Calculated properties

formula; space group; system; method; remark; result; lab value
trigonal S₇Sc₄Sn; P3̄m1, No. 164; -; DFT (LDA); -; effective mass of electrons 2.00 m_e; -
orthorhombic Al₂EuPdZn; Fmm2, No. 42; -; DFT-HSE06; -; atomic volume 20.3 Å³ per atom; -
GaBAsSb; I212121; -; revTPSS; doubtful: it includes the strain energy of another functional's geometry; formation enthalpy 0.11 eV atom⁻¹; -
orthorhombic Hg₂InKSe₄; I222, No. 23; -; PET-MAD-S 1.6+D3(BJ) (machine-learned potential); -; formation enthalpy -0.69 eV atom⁻¹; -
TiGaSi; Cmcm; +1.6% uniaxial strain along [010], other dimensions held; DFT-r2SCAN; -; "density of electronic states g(E) within roughly 0.2 eV on either side of the Fermi level 0.496 states/eV per atom; E_strain 2.128 meV per atom; σ (uniaxial, tension positive) 2.744 GPa"; -
LaMgAsO; P4/nmm; -; DFT-PBEsol; doubtful; static relative permittivity 23.5; -
rhombohedral C₄Ti₄V₃Zr; R3m, No. 160; -; DFT-PBEsol; -; "wavenumber of the lowest-lying optical phonon at the Brillouin zone centre (negative if imaginary) 185.4 cm^-1; basal-plane resistivity due to electron-phonon scattering at 300 K 96.75 μΩ·cm; phonon-limited electrical resistivity ρc at 300 K 67.30 μΩ·cm; dimensionless electron–phonon coupling λel-ph 0.536; electron mean free path λ (300 K) 2.056 nm"; -
monoclinic Li₂Sn₃Ti₆Zn; C2/m, No. 12; -; DFT-PBEsol; -; K0 100 GPa; -
tetragonal ordered In₀.₂₅Ga₀.₂₅Al₀.₅N; P4̄2m, No. 111; +1.6% biaxial strain in the (110) plane; MN15; -; calculated direct band gap 4.559 eV; -
rhombohedral AlKSe₂; R3̄m, No. 166; -; DFT-PBEsol; -; atomic volume 23.5 Å³ per atom; -
r-BN; R3m, No. 160; at 1.5 GPa; DD-r²SCANH; -; calculated direct band gap 7.206 eV; BN (hexagonal (h-BN), P63/mmc): smallest direct gap 6.45 eV (film, doped, 300 K, photocurrent excitation spectroscopy)
trigonal Ag₃O; P3̄1m, No. 162; -; DFT-r2SCAN; -; density of electronic states g(E) within roughly 0.4 eV on either side of the Fermi level 0.170 states/eV per atom; -